Simulation summary

crystal, symmetry, system, method, remark, result, experiment
Ba2HFI2, P-4m2, 1 + 1 superlattice, r2SCAN meta-GGA, doubtful, hole effective mass (harmonic mean over directions) 1.703 mₑ, -
TiPd2Al, P63/mmc, -, r2SCAN meta-GGA, -, E_form -0.71 eV/atom, -
HfZrSn2S8, P21/m, 2 + 2 superlattice, r2SCAN+D3(BJ), -, optical absorption threshold at 10 per micron 2.049 eV; optical reflectivity at a wavelength of 589 nm 29.23 %; RI at 589 nm 3.269; absorption index k at 589 nm 0.503; RI at 193 nm 2.569; absorption index k at 193 nm 2.154, -
Yb2PdPtSb2, P-4m2, 1 + 1 superlattice, DFT (PBEsol), -, θ_D from elastic constants 218.4 K, -
Mo2NiPt, P2/m, 2 + 2 superlattice, DFT (PBEsol), -, density of states within about 0.4 eV of the Fermi energy 0.768 states/eV per atom; Voigt–Reuss–Hill shear modulus 113.7 GPa; Young's modulus E in the Hill approximation 300.8 GPa; Poisson's ratio from the Hill-averaged bulk and shear moduli 0.323; aggregate compressional wave velocity V_P 5.713 km s⁻¹; aggregate shear-wave velocity V_S 2.922 km s⁻¹, -
Ag4PtAu, P-3m1, 4 + 4 superlattice, SCAN+rVV10, -, density of states within about 0.4 eV of the Fermi energy 0.299 states/eV per atom, -
MnCo3Al2Ga2, P4/mmm, 4 + 4 superlattice, PET-OMat-S (machine-learned potential), -, Voigt–Reuss–Hill shear modulus 74.93 GPa; Young's modulus E in the Hill approximation 194.0 GPa; elastic stiffness c11 257.2 GPa; elastic stiffness c12 102.6 GPa; elastic stiffness c13 135.3 GPa; elastic stiffness c33 171.9 GPa, -
hexagonal NbB2, -, -, r2SCAN meta-GGA, -, E_form -0.76 eV/atom, "formation enthalpy = -255.9 kJ/mol (298 K, fluorine bomb calorimetry)"
Sc2Pt2Pd2ZnCd, P-4m2, 2 + 2 superlattice, DFT (PBEsol), -, atomic volume 16.0 Å³ per atom, -
NbSe2H, R3m, -, SevenNet-0+D3(BJ) (machine-learned potential), -, Voigt–Reuss–Hill shear modulus 20.22 GPa; Young's modulus E in the Hill approximation 55.62 GPa; elastic stiffness c11 172.0 GPa; elastic stiffness c12 126.7 GPa; elastic stiffness c13 28.10 GPa; elastic stiffness c33 74.89 GPa, -
Cu6TiIn, Pmm2, 1 + 1 superlattice, DFT-LDA, -, density of states within about 0.4 eV of the Fermi energy 0.525 states/eV per atom, -
WC-type TaN, -, -, rMS-RPBEl, -, density of states within about 0.4 eV of the Fermi energy 0.050 states/eV per atom, -
Hf2ZrScNb4, Cmm2, 1 + 1 superlattice, r2SCAN meta-GGA, -, E_form 0.11 eV/atom, -
TiCrMo2C2N2, P-3m1, 2 + 2 superlattice, DFT (PBEsol), -, density ρ 7.524 g cm⁻³; average distance from each atom to its closest neighbor 2.101 angstrom; a-axis length 2.819 angstrom; unit-cell parameter c 22.05 angstrom; average bond length from Cr to its 6 closest atoms 2.045 angstrom; average bond length from Ti to its 6 closest atoms 2.153 angstrom, -
Pb2CdSe3, Immm, -, HSE06 hybrid DFT, -, calculated energy gap 0.75 eV, -
LaFeO3, Pm-3m, -, r2SCAN meta-GGA, doubtful: it includes the strain energy of another functional's geometry, E_form -2.61 eV/atom, LaFeO3 (Pnma): formation enthalpy = -1351 kJ/mol (compiled experimental thermochemistry)
Mn2CoIrPt4, P4/mmm, 1 + 1 superlattice, DFT (PBEsol), -, bulk modulus B_0 243 GPa, -
TaRuCoAl, F-43m, -, LDA+SOC, -, density of states within about 0.4 eV of the Fermi energy 0.730 states/eV per atom; largest local spin magnetic moment μ_spin 0.522 μ_B; magnitude of the largest atomic orbital magnetic moment 0.026 μ_B, -
Ni2In3, P-3m1, -, HISS, -, density of states within about 0.4 eV of the Fermi energy 0.239 states/eV per atom, -
Co2Ni2In2BiSb, Pm, 2 + 2 superlattice, DFT (PBEsol), -, atomic volume 17.1 Å³ per atom, -
SrPbH2O2ClBr, P3m1, 1 + 1 superlattice, DFT (PBEsol), -, E_form -1.65 eV/atom, -
SrNiCuGe, P63mc, -, r2SCAN meta-GGA, -, atomic volume 19.7 Å³ per atom, -
B2 PdAl, Pm-3m, -, HSE06 hybrid DFT, -, E_form -1.05 eV/atom, PdAl (phase not stated): formation enthalpy = -180 kJ/mol
Sn3Pb3SeSTe4, Pm, 1 + 1 superlattice, HSE06 hybrid DFT, -, density ρ 6.985 g cm⁻³; average distance from each atom to its closest neighbor 2.951 angstrom; a-axis length 7.708 angstrom; b-axis length 4.434 angstrom; unit-cell parameter c 11.12 angstrom; lattice angle β of the conventional cell 90.09 deg, -